According to MACE-MPA-0 (machine-learned potential), spinel MnCr2S4 (Fd-3m) (remark: not the ground state) has a volume per atom of 19.3 Å3/atom. As measured, it has a volume of 18.45 Å³/atom (diffraction).
At the vdW-DF2 level, In₂GaAs₂P₅ (R3m) shows an average DOS within approximately ±0.2 eV of the Fermi level of 0.093 states/eV per atom.